Calculated properties

When Cs$_2$RhOCl$_5$ (Cmcm) is calculated with a test of r²SCAN+rVV10's magnetic order (no splitting calculated), the average altermagnetic spin splitting (HSE06) is 0.000 eV.
When K2SbF5 (Cmcm) is calculated with PBE, the cell volume per atom is 19 Å³ per atom. As measured, K2SbF5 (Cmcm) has a volume of 17.45 Å³/atom (diffraction).
When Ta$_2$VRe (Fm$\bar{3}$m) is calculated with r2SCAN, the mass density is 15.58 g/cm^3, the crystal binding energy relative to isolated atoms is 7.34 eV atom⁻¹ and the density of states at the Fermi energy is 0.81 per eV per atom.
We ran PBE on antimony(III) oxyfluoride (SbOF) (C222) and found that its calculated E$_g$ is 2.9 eV.